{"compound": "t-HfO2", "system": "biaxially strained by -0.5% in the (001) plane", "method": "GGA-PBEsol", "lattice constant a [Å]": 3.534, "lattice constant c [Å]": 5.143, "density [g/cm³]": 10.88, "mean distance to the nearest neighbour [Å]": 2.052, "shortest distance from O to its first shell of neighbours [Å]": 2.052, "longest distance from O to its first shell of neighbours [Å]": 2.052, "experimental value": "unstrained HfO2 (phase not stated): density 10.2 g/cm³"}
{"compound": "CoAu3AgCd3", "space_group": "P4mm, #99", "system": "uniaxial strain ∥ [001]: -0.8%", "method": "GGA-PBE", "lattice constant a [Å]": 4.281, "lattice constant c [Å]": 7.920, "density [g/cm³]": 12.53, "mean distance to the nearest neighbour [Å]": 2.872, "shortest distance from Co to its first shell of neighbours [Å]": 2.799, "longest distance from Co to its first shell of neighbours [Å]": 3.027}
{"compound": "NiAl2", "space_group": "P-3m1, #164", "system": "uniaxial strain ∥ [0001]: -2.4%", "method": "GGA-PBEsol", "lattice constant a [Å]": 2.798, "lattice constant c [Å]": 5.902, "density [g/cm³]": 4.676, "mean distance to the nearest neighbour [Å]": 2.430, "shortest distance from Al to its first shell of neighbours [Å]": 2.430, "longest distance from Al to its first shell of neighbours [Å]": 2.430}
{"compound": "SnGeSe2", "system": "sheet", "method": "GGA-PBE", "lattice constant a [Å]": 4.108, "lattice constant b [Å]": 4.425, "mean distance to the nearest neighbour [Å]": 2.626, "height between the outermost atoms [Å]": 2.692}
{"compound": "PdMoTe4", "space_group": "P-3m1, #164", "system": "pressurized to 0.5 GPa", "method": "rev-vdW-DF2", "lattice constant a [Å]": 3.827, "lattice constant c [Å]": 11.85, "density [g/cm³]": 7.874, "mean distance to the nearest neighbour [Å]": 2.723, "shortest distance from Mo to its first shell of neighbours [Å]": 2.774, "longest distance from Mo to its first shell of neighbours [Å]": 2.774}
{"compound": "chalcopyrite CuGaSe2", "method": "LDA", "lattice constant a [Å]": 5.525, "lattice constant c [Å]": 10.99, "density [g/cm³]": 5.764, "mean distance to the nearest neighbour [Å]": 2.373, "experimental value": "a = 5.61 Å (chalcopyrite, 300 K), density 5.56 g/cm³ (chalcopyrite)"}
{"compound": "CdZn5O6", "space_group": "Cm, #8", "method": "GGA-PBE", "lattice constant a [Å]": 12.25, "lattice constant b [Å]": 3.325, "lattice constant c [Å]": 7.922, "density [g/cm³]": 5.694, "mean distance to the nearest neighbour [Å]": 2.010, "β of the conventional cell [°]": 104.7}
{"compound": "ordered Ga0.75Al0.25P", "space_group": "R3m, #160", "system": "pressurized to 6 GPa", "method": "GGA-PBE", "lattice constant a [Å]": 3.808, "lattice constant c [Å]": 74.58, "density [g/cm³]": 3.830, "mean distance to the nearest neighbour [Å]": 2.330, "shortest distance from Ga to its first shell of neighbours [Å]": 2.329, "longest distance from Ga to its first shell of neighbours [Å]": 2.336}
{"compound": "L21 MnFe2Si", "system": "uniaxial strain ∥ [111]: -2.4%", "method": "GGA-PBEsol", "lattice constant a [Å]": 5.497, "density [g/cm³]": 7.792, "mean distance to the nearest neighbour [Å]": 2.329, "shortest distance from Mn to its first shell of neighbours [Å]": 2.340, "longest distance from Mn to its first shell of neighbours [Å]": 2.393, "mean transverse strain [%]": 0.543, "experimental value": "unstrained MnFe2Si (L21, Fm-3m): a = 5.663 Å (298 K)"}
{"compound": "Ti2Ru3RhAl2", "space_group": "P4/mmm", "system": "+1% biaxial strain in the (001) plane", "method": "r²SCAN", "lattice constant a [Å]": 3.076, "lattice constant c [Å]": 11.96, "density [g/cm³]": 8.156, "mean distance to the nearest neighbour [Å]": 2.599, "shortest distance from Al to its first shell of neighbours [Å]": 2.585, "longest distance from Al to its first shell of neighbours [Å]": 3.076}
{"compound": "CuPt-ordered Ga0.5Al0.5As", "system": "biaxially strained by +1% in the (0001) plane", "method": "GGA-PBE", "lattice constant a [Å]": 4.101, "lattice constant c [Å]": 19.79, "density [g/cm³]": 4.262, "mean distance to the nearest neighbour [Å]": 2.489, "shortest distance from As to its first shell of neighbours [Å]": 2.484, "longest distance from As to its first shell of neighbours [Å]": 2.507}
{"compound": "Cd6S3SeTe2", "space_group": "P3m1, #156", "system": "biaxially strained by +1% in the (11-20) plane", "method": "LDA", "lattice constant a [Å]": 4.277, "lattice constant c [Å]": 21.15, "density [g/cm³]": 5.535, "mean distance to the nearest neighbour [Å]": 2.569, "shortest distance from Se to its first shell of neighbours [Å]": 2.600, "longest distance from Se to its first shell of neighbours [Å]": 2.615}
{"compound": "SbNbTe4", "space_group": "P-6m2, #187", "method": "rVV10", "lattice constant a [Å]": 3.840, "lattice constant c [Å]": 14.54, "density [g/cm³]": 6.482, "mean distance to the nearest neighbour [Å]": 2.970}
{"compound": "HfVO4", "space_group": "Pc, #7", "system": "pressurized to 4 GPa", "method": "GGA-PBEsol", "lattice constant a [Å]": 4.861, "lattice constant b [Å]": 4.815, "lattice constant c [Å]": 5.258, "density [g/cm³]": 7.969, "mean distance to the nearest neighbour [Å]": 1.889, "mean distance from the V site to its 7 nearest neighbours [Å]": 2.094}
{"compound": "BiVS4", "space_group": "P2/m, #10", "system": "uniaxial strain ∥ [010]: +1.5%", "method": "PBE+D3(BJ)", "lattice constant a [Å]": 5.245, "lattice constant b [Å]": 3.559, "lattice constant c [Å]": 6.559, "density [g/cm³]": 5.273, "mean distance to the nearest neighbour [Å]": 2.421, "shortest distance from Bi to its first shell of neighbours [Å]": 2.719}
{"compound": "ordered CoGe0.5Si0.5", "space_group": "P21, #4", "method": "GGA-PBE", "lattice constant a [Å]": 4.528, "lattice constant b [Å]": 4.531, "lattice constant c [Å]": 4.544, "density [g/cm³]": 7.786, "mean distance to the nearest neighbour [Å]": 2.340, "β of the conventional cell [°]": 90.63}
{"compound": "Zr5FeSb3", "space_group": "P63/mcm, #193", "method": "GGA-PBE", "lattice constant a [Å]": 8.649, "lattice constant c [Å]": 5.795}
{"compound": "CuZr", "space_group": "Cm, #8", "method": "GGA-PBE", "lattice constant a [Å]": 6.526, "lattice constant b [Å]": 8.285, "lattice constant c [Å]": 5.369, "density [g/cm³]": 7.308, "mean distance to the nearest neighbour [Å]": 2.654, "β of the conventional cell [°]": 104.3, "experimental value": "CuZr (amorphous): density 7.3 g/cm³"}
{"compound": "Er3Ni13B2", "space_group": "P6/mmm, #191", "method": "GGA-PBE", "lattice constant a [Å]": 4.910, "lattice constant c [Å]": 10.87, "experimental value": "a = 4.901 Å (298 K)"}
{"compound": "W2As3", "space_group": "C2/m, #12", "method": "GGA-PBEsol", "lattice constant a [Å]": 13.31, "lattice constant b [Å]": 3.260, "lattice constant c [Å]": 9.570, "density [g/cm³]": 11.51, "mean distance to the nearest neighbour [Å]": 2.517, "β of the conventional cell [°]": 124.5, "experimental value": "a = 13.322, b = 3.277, c = 9.593 Å (295 K, powder XRD, on the paper's own axes)"}
{"compound": "Mg2SnGeN4", "space_group": "Pc, #7", "system": "biaxially strained by +1.5% in the (100) plane", "method": "GGA-PBE", "lattice constant a [Å]": 5.329, "lattice constant b [Å]": 6.921, "lattice constant c [Å]": 5.829, "density [g/cm³]": 4.572, "mean distance to the nearest neighbour [Å]": 1.993, "shortest distance from Sn to its first shell of neighbours [Å]": 2.066}
{"compound": "Ba2FeTaO6", "space_group": "P4/mmm", "system": "-1.5% biaxial strain in the (001) plane", "method": "GGA-PBE", "remark": "not the ground state", "lattice constant a [Å]": 3.966, "lattice constant c [Å]": 8.625, "density [g/cm³]": 7.436, "mean distance to the nearest neighbour [Å]": 2.146, "shortest distance from Ta to its first shell of neighbours [Å]": 1.983, "longest distance from Ta to its first shell of neighbours [Å]": 1.994}
{"compound": "MoReS2Se2", "space_group": "P-6m2, #187", "system": "biaxially strained by +1.2% in the (0001) plane", "method": "PBE+D3(BJ)", "lattice constant a [Å]": 3.188, "lattice constant c [Å]": 12.39, "density [g/cm³]": 7.676, "mean distance to the nearest neighbour [Å]": 2.471, "shortest distance from Se to its first shell of neighbours [Å]": 2.530, "longest distance from Se to its first shell of neighbours [Å]": 2.530}
{"compound": "ScAlIn2O6", "space_group": "R3, #146", "method": "GGA-PBEsol", "lattice constant a [Å]": 5.275, "lattice constant c [Å]": 13.99, "density [g/cm³]": 5.876, "mean distance to the nearest neighbour [Å]": 1.985, "shortest distance from Sc to its first shell of neighbours [Å]": 2.043, "longest distance from Sc to its first shell of neighbours [Å]": 2.196}